[r2SCAN] intermetallic Mg3PtPd2 in P4/mmm, tetragonal: formation energy = -0.8 eV per atom
[r2SCAN] monoclinic CaGe2O5, arsenic-on-germanium substitution (As_{Ge}) (6-fold site), substitution level 1/8: substitution energy = 3.2 eV
[LDA] In2ZnGeN4 in I-42m, tetragonal, (100)-oriented surface, 4.8-Å-thick slab (remark: doubtful: it includes the strain energy of another functional's geometry): surface energy = 2.6 J/m²
[rev-vdW-DF2] Mg2SeI2 in R-3m, sheet, 2 layers: mean electron effective mass = 0.32 electron masses
[PBEsol] intermetallic RuRhCoNi2 in Cm, monoclinic: formation energy = 0.1 eV per atom
[G0W0+BSE] Ca2AsH in P4/nmm, tetragonal, (100)-oriented surface, 4.4-Å-thick slab: binding energy of the lowest direct exciton = 1.220 eV, energy of the lowest bright exciton = 2.913 eV
[LDA] intermetallic W3Cr in Fm-3m, cubic, nickel-on-chromium substitution (Ni_{Cr}), substitution level 1/8 (remark: doubtful: it includes the strain energy of another functional's geometry): substitution energy = 0.7 eV
[HSE06] Pb2GeO4 in Fddd: mean electron effective mass = 0.52 electron masses
[LDA] NbFe2Te3 (niobium iron telluride) in P21/m, monoclinic, sheet, thickness of 2 layers: net magnetic moment = 0.7 μB per atom
[LDA] γ-CuMoO4 in P-1: largest spin moment on one atom = 0.580 μB
[r2SCAN] ThCr2Si2-type Ru2BaAs2, (101)-oriented surface, 7.8-Å-thick slab: work function = 4.2 eV
[r2SCAN] ordered In0.5Al0.5S in C2/m, monoclinic, (110)-oriented surface, 5.1-Å-thick slab: ionization potential = 5.6 eV
[r²SCAN+SOC] intermetallic Ba2Ag3Al4Sn in C222, orthorhombic: density of states within about 0.4 eV of the Fermi level = 0.506 states/eV per atom
[r2SCAN] intermetallic TaCoAl2 in P4/mmm, tetragonal, (110)-oriented surface, 10.0-Å-thick slab: mean distance to the nearest neighbour = 2.526 Å, distance between the film's outermost nuclei = 8.107 Å, shortest distance between two atoms = 2.427 Å
[PBEsol] Pt3AuAs8 (platinum gold arsenide) in R-3, rhombohedral: density of states within about 0.4 eV of the Fermi level = 0.304 states/eV per atom
[PBEsol] intermetallic Mg3YCu8 in P1, triclinic: density of states within about 0.4 eV of the Fermi level = 0.457 states/eV per atom
[PBEsol] Zr3Ti3Ta2N2 (zirconium titanium tantalum nitride) in Fmmm, orthorhombic: transverse speed of sound in a polycrystal = 3.213 km/s, elastic Debye temperature = 425.0 K
[r2SCAN] In2NP in P3m1, neutral H interstitial, 36-atom cell, from the pure elements (remark: doubtful): formation energy = -0.3 eV
[HSE06] intermetallic Pt5PdCu4 in P4/mmm, tetragonal, (110)-oriented surface, 3.9-Å-thick slab: work function = 5.3 eV
[LDA] rock-salt SrSe in Fm-3m: volume = 29 Å³ per atom [observed: volume = 30.23 Å³/atom (diffraction)]
[PBEsol] intermetallic PdCuZnAl in P4mm, tetragonal, neutral aluminum on the palladium site (Al_{Pd}), supercell of 32 atoms: density of states within about 0.4 eV of the Fermi level = 0.273 states/eV per atom
[HSE06] Ni2La2SbP in P-6m2, hexagonal, copper-on-nickel substitution (Cu_{Ni}) (next to 3 Sb), substitution level 1/8 (remark: doubtful: it includes the strain energy of another functional's geometry): substitution energy = 0.4 eV
[HSE06] HgP2 (mercury phosphide) in P63/mmc, hexagonal, (11-20)-oriented surface, 9.9-Å-thick slab (remark: doubtful: this k-mesh is coarse for a metal): work function = 5.3 eV
[r2SCAN] HfZr5GaSb2 in Amm2: lattice constant a = 3.926 Å, lattice constant b = 13.19 Å, lattice constant c = 7.603 Å, density = 7.997 g/cm³, mean distance to the nearest neighbour = 2.862 Å, mean distance from Ga to its 6 nearest neighbours = 2.700 Å
[HSE06] Fe4Co in P-3m1, (0001) surface, 19.2 Å film: work function = 4.6 eV
[r2SCAN] Ni2SnSb (nickel tin antimonide) in P-6m2, hexagonal, neutral tin vacancy (V_{Sn}), supercell of 32 atoms: density of states within about 0.4 eV of the Fermi level = 0.506 states/eV per atom
[mTASK] HfSnO4 (hafnium tin oxide) in P2/c, monoclinic, (010)-oriented surface, 11.5-Å-thick slab: calculated band gap = 4.9 eV
[PBEsol] BaZnSe2 (barium zinc selenide) in P42/m, tetragonal: mean electron effective mass = 0.30 electron masses
[r2SCAN] Cd2OS in P3m1, trigonal, neutral oxygen vacancy (V_{O}), vs. pure elements, 36 atoms/cell: formation energy = 2.7 eV
[HSE06] Sc2HfRu3 in P4/mmm, neutral Sc-on-Hf antisite, 24-atom cell: density of states within about 0.4 eV of the Fermi level = 0.468 states/eV per atom
[r2SCAN] Ni2Zn3Ge in Fd-3m, Pt substituting for Ni, 1 in 8: substitution energy = -0.3 eV
[DD-r²SCANH] KIBr in C2/m: calculated band gap = 4.5 eV